First-principles data

BiTeI (P3m1) / revPBE (remark: it relaxed far from the starting structure) / ε_inf 6.63; vs observed: electronic permittivity 19 (in the basal plane)
Ba2CoWO6 (Fm-3m, no. 225), structure relaxed with r2SCAN+D3 / DFT-HSE06 (remark: on the structure from r²SCAN+D3) / ε_inf 4.57
cubic barium fluoride / HSE06+D3 / ε_inf 2.22; vs observed: electronic permittivity 2.18
rutile-type zinc fluoride / DFT-r2SCAN / ε_inf 2.39
nickel orthoborate kotoite, geometry optimized at the r²SCAN+U level / DFT-PBEsol (remark: on the structure from r²SCAN+U) / ε_inf 7.31
thenardite (sodium sulfate) (Fddd, no. 70), single point on the r2SCAN geometry / r²SCAN with independent particles and G0W0's gap / ε_inf 2.14
rutile manganese(II) fluoride (P42/mnm, no. 136), geometry optimized at the r²SCAN+U level / r²SCAN+U with independent particles and r²SCAN+U's gap / ε_inf 2.35; vs observed: electronic permittivity 2.25 (rutile, single crystal, along c, infrared reflectivity)
brucite magnesium hydroxide / BLYP / ε_inf 2.47; vs observed: electronic permittivity 2.5 (brucite, single crystal, along c, square of measured refractive index)
potassium metavanadate (Pbcm, no. 57) / DFT-r2SCAN / ε_inf 3.14
gadolinium orthoferrite (Pnma, no. 62) / RPBE / ε_inf 10.0
fluorite CdF2 (Fm-3m) / DFT-PBE / ε_inf 2.86; vs observed: electronic permittivity 2.4 (fluorite, 80 K)
BaSO4 (Pnma) / B3LYP / ε_inf 2.58